Computed values

DFT (PBE) run on dicalcium cuprate (Immm) finished: volume = 12.8 Å³/atom [measured: volume 12.56 Å³/atom (diffraction)]
vdW-DF-cx run on K2Ce(PO4)2 (I41/amd) finished: lattice constant a = 6.876 Å, lattice constant c = 17.712 Å [measured: a = 7.032, c = 16.68 Å (diffraction)]
DFT-LDA run on LaRu₄P₁₂ (Im3̄) finished: magnetic moment = 0.00 μB/atom
BLYP run on C15 CaAl₂ finished: formation energy = -0.41 eV/atom [measured: formation enthalpy -100 kJ/mol]
revPBE+D3 run on zinc-blende AlAs (F-43m) finished: longitudinal speed of sound = 5.87 km/s, transverse speed of sound = 3.28 km/s, Debye temperature = 382 K [measured: longitudinal speed of sound 5.7 km/s (approximate, derived from GaAs/AlAs superlattice line frequencies with elastic model, along growth axis, Raman folded acoustic phonons), Debye temperature 417 K (cubic, 300 K)]
HSEsol run on NiWO4 (P2/c) finished: lattice constant a = 4.560 Å, lattice constant b = 5.615 Å, lattice constant c = 4.861 Å, cell angle β = 89.86 degrees [measured: a = 4.599, b = 5.661, c = 4.907 Å (powder, on the paper's own axes)]
B3LYP run on 3R-ZrCl2 (R3m) (remark: it relaxed far from the starting structure) finished: volume = 33.4 Å³/atom [measured: volume 21.33 Å³/atom (diffraction)]
TASK run on CuMnO2 (C2/m), on the r2SCAN+U structure finished: calculated band gap = 0.60 eV